Formula	Symmetry	System	Functional	Remark	Result	measured
NbTe5	Cmcm	-	rev-vdW-DF2	-	magnetic moment 0.00 μB/atom	-
SrAl2As2O7	R32	-	derived from diffusion Monte Carlo on cohesion (with LDA's fixed nodes) and from the RPA on formation and cohesion (on r2SCAN's orbitals)	-	shortfall of the RPA's cohesive energy 0.21 eV per atom	-
Mn5B6	Cmmm	-	r2SCAN	-	volume 8.2 Å³/atom	-
FeAlSi	Fddd	-	r2SCAN	-	shear modulus 78 GPa; Young's modulus 197 GPa	-
DyNiGe	Pnma	-	r2SCAN+DMFT at 600 K with a fixed double counting, paramagnetic	4f levels left out; 4f moments left out	paramagnet's gap by DMFT 0.0 eV; mass enhancement by DMFT 1.20; electronic heat capacity coefficient γ by DMFT, per formula unit 5.1 mJ/(mol K²); largest instantaneous local moment along one axis by DMFT 1.00 μB; paramagnet's largest lasting local moment along one axis by DMFT 0.10 μB	-
Ti4Os3Be	Im-3m	-	r2SCAN	-	density 11.17 g/cm³; energy above competing phases 24 meV/atom; cohesive energy 6.48 eV/atom; states at Fermi level 0.13 per eV per atom	-
TiIrGe	Ima2	-	r2SCAN+DMFT at 600 K with a fixed double counting	-	magnetic ions' share of the states at the poorer edge of the gap by DMFT, taken as 0 if there is no gap or a wide band sets it 0.00 %	-
SrMg2P2	P-3m1	-	HSE06	-	computed least direct gap 2.99 eV	-
Ti2Ni	I4/mmm	(105)-oriented surface, no spin	r2SCAN	-	work function 3.97 eV	-
double perovskite Ba2MnMoO6	Fm-3m	-	r2SCAN+U	-	volume 13.8 Å³/atom	volume 13.62 Å³/atom (diffraction)
Ca(N3)2	Fddd	(011)-oriented surface	r2SCAN	-	surface energy 0.24 J/m2	-
Ta3BeB3	Imm2	-	r2SCAN	-	shear modulus 230 GPa; Young's modulus 542 GPa	-
PON9	P21/c	(10-1)-oriented surface	r2SCAN+rVV10	-	surface energy 0.13 J/m2	-
Li2AgF4	C2/c	(001)-oriented surface	r2SCAN	-	surface energy 0.31 J/m2	-
Pd4TlAs3	Imm2	-	r2SCAN	-	formation energy -0.32 eV/atom	-
Bi2InSe4I	Cmcm	(001)-oriented surface	r2SCAN+rVV10	may be polar	surface energy 0.45 J/m2	-
schafarzikite (FeSb2O4)	-	-	r2SCAN+U	-	density 5.40 g/cm³; energy above competing phases -15 meV/atom	density 5.53 g/cm³ (schafarzikite, single crystal)
Li3Zn2SbO6	C2/m	-	r2SCAN	-	magnetic moment 0.00 μB/atom	-
Al2CS	P-4m2	-	r2SCAN	-	volume 15.2 Å³/atom	-
BaZnO2	P3121	-	r2SCAN	-	volume 16.8 Å³/atom	volume 16.84 Å³/atom (diffraction)
NdFe2Al	Pmma	(001)-oriented surface	r2SCAN	-	surface energy 0.91 J/m2	-
Ca4HgO5	C2/m	-	derived from DFT (r2SCAN)	-	band gap of the r2SCAN run from which G0W0 starts 2.04 eV	-
MgCo3O6	C2/m	-	r2SCAN	-	density 5.10 g/cm³; energy above competing phases 23 meV/atom; cohesive energy 4.89 eV/atom; states at Fermi level 0.27 per eV per atom	-
VMn2B4	Immm	-	r2SCAN	-	largest atomic moment 2.28 μB; magnetisation 0.93 T; size of the spin polarisation at Fermi level 20 %; lead of parallel spins over the best other order 60 meV per magnetic atom	-